{"formula": "fcc titanium(1 1 0) surface", "case": "14.3-Å-thick slab", "xc": "r2SCAN meta-GGA", "remark": "doubtful: it includes the strain energy of another functional's geometry", "specific surface energy [J/m^2]": 1.99, "observed": "Ti (phase not stated): mean surface energy = 1.69 J/m² (at melting point)"}
{"formula": "trigonal Ba2SrTi3O9", "sg": "P-3m1", "xc": "DFT-LDA", "remark": "doubtful", "mh* (harmonic average over directions) [m₀]": 1.110}
{"formula": "TlSbTe2", "sg": "R-3m", "case": "(11-20) surface, 9.0 Å film", "xc": "DFT (PBE)", "average nearest-neighbor distance [angstrom]": 2.981, "slab thickness between the outermost nuclei [angstrom]": 6.991, "minimum interatomic distance [angstrom]": 2.843}
{"formula": "orthorhombic BaFe2Se3", "sg": "Pnma", "xc": "DFT (PBE)", "remark": "not the ground state", "magnetic moment per atom [μB per atom]": 1.04}
{"formula": "tetragonal sodium tantalate", "xc": "DFT (PBEsol)", "ΔHf [eV/atom]": -2.72, "observed": "NaTaO3 (orthorhombic perovskite, Pnma): formation enthalpy = -1378 kJ/mol (powder, 298 K, oxide melt solution calorimetry with thermochemical cycle)"}
{"formula": "tetragonal TaZrCu", "sg": "I4mm", "case": "Zr_Cu⁰, 27-atom supercell, referenced to the pure elements", "xc": "DFT (PBEsol)", "ΔEf [eV]": 1.42}
{"formula": "monoclinic HfWO5", "sg": "Pm", "xc": "MACE-MPA-0 (machine-learned potential)", "mean atomic volume [Å³ per atom]": 14.6}
{"formula": "zinc blende SiGe", "sg": "F-43m", "xc": "r2SCAN meta-GGA", "mean atomic volume [Å³ per atom]": 21.5}
{"formula": "monoclinic NbW3S7Se", "sg": "Pm", "xc": "GFN1-xTB (tight binding)", "density of electronic states g(E) within roughly 0.4 eV on either side of the Fermi level [states/eV per atom]": 0.327}
{"formula": "monoclinic Cd5STe4", "sg": "Cm", "case": "Sb_Cd (site 4 of 5), substituted fraction x = 1/15", "xc": "DFT (PBE)", "remark": "doubtful: the moment doesn't fit the electron count, so bands are partly filled on this k-mesh", "total spin magnetic moment of the cell [μ_B]": 0.779, "maximum atom-resolved spin moment [μ_B]": 0.177}
{"formula": "tetragonal TaVC2(1 1 0) surface", "sg": "P4/mmm", "case": "10.8-Å-thick slab", "xc": "DFT (PBE)", "remark": "doubtful: it includes the strain energy of another functional's geometry", "specific surface energy [J/m^2]": 1.34}
{"formula": "cubic SiGeC4N8", "sg": "P-43m", "xc": "WC", "remark": "doubtful: the cell and its end members may not have kept one structure", "formation energy referenced to the Pn-3m phases of SiC2N4 and GeC2N4 [meV atom⁻¹]": -0.176}
{"formula": "orthorhombic CdZnO2(1 0 0) surface", "sg": "Pmn21", "case": "8.5-Å-thick slab", "xc": "HSE06@PBE", "calculated bandgap energy [eV]": 2.23}
{"formula": "monoclinic Cu3Se2", "sg": "Cm", "case": "In_Cu (7-fold site), substituted fraction x = 1/18", "xc": "optB88-vdW", "density of electronic states g(E) within roughly 0.4 eV on either side of the Fermi level [states/eV per atom]": 0.499}
{"formula": "Pt2Se3S", "case": "freestanding sheet", "xc": "DFT (PBE)", "electron affinity [eV]": 4.42}
{"formula": "trigonal tin dioxide(0001) surface", "sg": "P3221", "case": "8.5-Å-thick slab", "xc": "DFT (PBE)", "specific surface energy [J/m^2]": 0.39}
{"formula": "Ge2SiN4", "sg": "Pm", "case": "Al substituting for Ge (site 3 of 4), 1 in 12", "xc": "DFT (PBE)", "lattice parameter a [angstrom]": 7.973, "b-axis lattice constant [angstrom]": 3.043, "cell length c [angstrom]": 7.997, "mean dopant-site bond length (CN = 4) [angstrom]": 1.860, "relative change in volume per atom [%]": 0.144}
{"formula": "Sb4S3Te3", "case": "freestanding sheet", "xc": "optB88-vdW", "electron affinity [eV]": 4.93}
{"formula": "indium antimonide-I(1 1 0) surface", "case": "13.8-Å-thick slab", "xc": "DFT (PBEsol)", "average nearest-neighbor distance [angstrom]": 2.811, "slab thickness between the outermost nuclei [angstrom]": 12.13, "minimum interatomic distance [angstrom]": 2.798}
{"formula": "cubic NaAg3I4", "sg": "P-43m", "xc": "DFT (PBEsol)", "formation energy referenced to the F-43m phases of AgI and NaI [meV atom⁻¹]": 6.807}
{"formula": "rhombohedral SbGaSe2Te", "sg": "R3m", "case": "freestanding sheet, 2-layer", "xc": "PBE+D3(BJ)", "remark": "doubtful", "E_vac − EF [eV]": 4.18}
{"formula": "Hf4S4TeSe3", "case": "freestanding sheet", "xc": "DFT (PBEsol)", "remark": "doubtful: the cell and its end members may not have kept one structure", "E_mix (reference: HfSTe and HfSSe sheets of the same type) [meV atom⁻¹]": 1.705}
{"formula": "alpha-nickel(II) sulfide(10-10) surface", "sg": "P63/mmc", "case": "5.9-Å-thick slab", "xc": "DFT-LDA", "density of electronic states g(E) within roughly 0.2 eV on either side of the Fermi level [states/eV per atom]": 0.605}
{"formula": "trigonal GeSi3", "sg": "P3m1", "case": "V_Ge⁰ (site 4 of 4), periodic cell with 48 atoms", "xc": "r2SCAN meta-GGA", "remark": "doubtful: the moment doesn't fit the electron count, so bands are partly filled on this k-mesh", "total spin magnetic moment of the cell [μ_B]": 0.763, "maximum atom-resolved spin moment [μ_B]": 0.171}
{"formula": "CdHg2Zn5S8", "sg": "Pm", "xc": "PET-OMat-S (machine-learned potential)", "ΔHf [eV/atom]": -0.60}
{"formula": "hexagonal CaMg2", "sg": "P63/mmc", "case": "Zr_Ca, substituted fraction x = 1/12", "xc": "DFT (PBEsol)", "remark": "doubtful", "ΔE_sub [eV]": 1.39}
{"formula": "FeCo3", "sg": "Fm-3m", "xc": "DFT (PBEsol)", "magnetic moment per atom [μB per atom]": 1.94}
{"formula": "B20 RuGe(0 0 1) surface", "sg": "P213", "case": "12.2-Å-thick slab", "xc": "DFT (PBEsol)", "calculated bandgap energy [eV]": 0.00, "observed": "bulk RuGe (B20 cubic, P213): band gap = 0.15 eV (ceramic, electrical resistivity)"}
{"formula": "jacutingaite (Pt2HgSe3)", "case": "V_Se⁰, 36-atom supercell, referenced to the pure elements", "xc": "r2SCAN meta-GGA", "remark": "doubtful: it includes the strain energy of another functional's geometry", "ΔEf [eV]": 2.49}
{"formula": "rhombohedral Al2CS(11-20) surface", "sg": "R3m", "case": "6.9-Å-thick slab", "xc": "DFT-LDA", "remark": "doubtful: it includes the strain energy of another functional's geometry", "specific surface energy [J/m^2]": 1.45}
{"formula": "cubic Zn3CdS4", "sg": "P-43m", "xc": "Stillinger-Weber (force field)", "mean atomic volume [Å³ per atom]": 21.1}
{"formula": "BaSrAl7Ge", "sg": "P4mm", "case": "neutral Al vacancy (site 4 of 5), 30-atom cell, from the pure elements", "xc": "MACE-MPA-0 (machine-learned potential)", "ΔEf [eV]": 0.87}